DFT results

Formula; Symmetry; Case; Theory; Remark; Result; experiment
Ge3SiO8; R-3; Ga substituting for Ge, 1 in 6; DFT-PBEsol; -; "cell spin magnetic moment 0.933 μ_B; maximum local spin moment 0.071 μ_B"; -
hexagonal Li3P; -; Ge atom occupying a P lattice site (Ge_P), 5.56% Ge-doped, under +2% (0001) epitaxial strain; HSE06+D3(BJ); doubtful; cell spin magnetic moment 1 μ_B; -
TiNbC2; R-3m; -; DFT-PBEsol; -; "a 3.097 Å; cell length c 15.12 Å"; -
La; I4/mmm; -; DFT-PBEsol; -; mean density of states in a window of roughly ±0.4 eV centred on EF 1.623 states/eV per atom; -
ordered FeSe0.5Te0.5(11-20) slab; P-6m2; 7.8 Å slab; DFT-PBEsol; -; magnetic moment 0.75 μB per atom; -
Cd3S2Se; Cm; As atom occupying a Se lattice site (As_Se) (site 1 of 2), 1 in every 6 substituted; DFT-PBE; doubtful: it includes the strain energy of another functional's geometry; substitution energy 2.09 eV; -
TiPtSe2Te2; Pm; sheet, 1 layer; r²SCAN+D3(BJ); -; mean density of states in a window of roughly ±0.2 eV centred on EF 0.258 states/eV per atom; -
3R-WS2; -; two-dimensional structure, 1 ML; PBE+D3(BJ); -; VBM depth below vacuum 5.65 eV; WS2 (R3m): ionisation energy 5.74 eV (film, 1 layer)
MnNbAs2; -; (10-10) film, about 9 Å thick, with Bi for the outermost As; DFT-PBEsol; -; magnetic moment 0.88 μB per atom; -
InGaN2; Cm; -; r²SCAN+D3(BJ); -; "calculated largest energy gap near the Fermi level 0.822 eV; calculated energy gap between occupied and unoccupied states 0.822 eV"; In0.5Ga0.5N (alloy, wurtzite, P63mc): band gap 1.75 eV (film, 295 K, optical absorption)
ordered AlAs0.5Sb0.5(11-20) slab; R3m; 18.7 Å slab; WC; -; electron affinity 4.30 eV; -
WAl5; P6322; In atom occupying an Al lattice site (In_Al) (site 2 of 3), 1 in every 30 substituted; DFT-PBE; -; mean density of states in a window of roughly ±0.4 eV centred on EF 0.188 states/eV per atom; -
P-AuBr; -; two-dimensional structure, 1 ML; PBE+D3(BJ); -; VBM depth below vacuum 5.34 eV; -
CrSi2-type NbGe2; -; -; r²SCAN+rVV10; -; mean density of states in a window of roughly ±0.4 eV centred on EF 0.336 states/eV per atom; -
Na3As-type Na3Sb; -; -; hybrid DFT (HSE06); -; calculated minimum direct band gap 1.090 eV; band gap 1.1 eV (α)
ordered MgGe0.5Si0.5N2; Pc; -; DFT (LDA); -; reciprocal of the direction-averaged inverse hole effective mass 1.614 m0; -
ordered ZrS1.5Te0.5; P3m1; Sb atom occupying a S lattice site (Sb_S) (site 1 of 3), (0001) biaxial strain ε∥ = +3% (ordered-cell indexing), 1 of 12 sublattice sites; PBE+D3(BJ); doubtful: the average over energy may be far from the value at the Fermi level itself, and can even change the other way; mean density of states in a window of roughly ±0.4 eV centred on EF 0.424 states/eV per atom; -
CuO; P42/mmc; (101) surface, 12.6 Å film; vdW-DF-cx; -; mean density of states in a window of roughly ±0.2 eV centred on EF 0.597 states/eV per atom; -
Hf2ZrSe3Te3; Cm; two-dimensional structure, 1 ML; optB88-vdW; -; E_f -1.08 eV/atom; -
Ti2NbAlC2; P3m1; neutral Ti vacancy defect (v_Ti) (site 1 of 4), relative to the pure elements, supercell of 48 atoms; DFT (r2SCAN); doubtful: it includes the strain energy of another functional's geometry; formation energy E_f 5.34 eV; -
Mg3SSe2; I-4m2; -; DFT (r2SCAN); doubtful: it includes the strain energy of another functional's geometry; E_f -1.53 eV/atom; -
mitrofanovite Pt3Te4; R-3m; neutral Pt vacancy defect (v_Pt) (next to 6 Te), supercell size: 28 atoms, chemical potential limit: Te-rich; r²SCAN+SOC; doubtful: it includes the strain energy of another functional's geometry; formation energy E_f 1.95 eV; -
PbSiCS; R3m; two-dimensional structure, 1 ML; DFT (r2SCAN); -; reciprocal of the direction-averaged inverse hole effective mass 0.454 m0; -
L12 ScPt3(111) slab; -; 9.2 Å slab; rev-vdW-DF2; -; calculated energy band gap 0.00 eV; -
YZrPt2(010) slab; Amm2; 3.5 Å slab; DFT-PBEsol; -; E_surf 1.56 J m⁻²; -
zinc-blende Si0.5Ge0.5(110) slab; -; slab thickness 15.7 Å, H-passivated; DFT-PBE; -; electron affinity 3.57 eV; -
Au3CuSn4; C2/m; (100) surface, 10.8 Å film; DFT-PBEsol; -; E_surf 1.02 J m⁻²; -
hieratite (K2SiF6); -; neutral F vacancy defect (v_F), relative to the pure elements, supercell of 36 atoms; DFT (r2SCAN); -; formation energy E_f 6.62 eV; -
fcc Pt(110) slab; -; 4.2 Å slab; DFT-PBEsol; -; mean density of states in a window of roughly ±0.2 eV centred on EF 2.546 states/eV per atom; -
WMoS2Te2; -; sheet; DFT (r2SCAN); -; electron effective mass m* 0.53 m0; -
Hf3ZrS8; P-3m1; -; WC; -; electron effective mass m* 0.54 m0; -
Ba2LaNbO6(010) slab; C2/m; 6.1 Å slab; DFT-PBE; doubtful: it includes the strain energy of another functional's geometry; E_surf 0.91 J m⁻²; -